DFT results

Al2Ru (#225) was studied in rSCAN, where its volume equals 16.5 Å³/atom.
Within SevenNet-0 (machine-learned potential), Cd7SSe2Te4 (#8) (biaxially strained by +0.8% in the (001) plane) is found to have a volume of 33.0 Å³/atom.
Cu6SeS5 (#8) (biaxially strained by -1.6% in the (010) plane) was studied in PET-OMat-S (machine-learned potential), where its volume equals 17.1 Å³/atom.
Within GGA-PBEsol, In2GaAlN4 (#156) (biaxially strained by +0.5% in the (0001) plane) is found to have a volume of 13.2 Å³/atom.
Within rSCAN, tetragonal SrTiO3 (I4/mcm) is found to have a volume of 11.9 Å³/atom. As measured, it has a volume of 11.84 Å³/atom (diffraction).
ordered Si0.5Ge0.5 (#8) was studied in GGA-PBEsol, where its volume equals 21.9 Å³/atom.
Within GGA-PBEsol, trigonal Te (P3121) (+1.5% biaxial strain in the (10-10) plane) is found to have a volume of 32.3 Å³/atom. In the lab, unstrained Te (P3121) shows a volume of 33.99 Å³/atom (diffraction).
D022 niobium trialuminide was studied in GGA-PBEsol, where its volume equals 15.7 Å³/atom.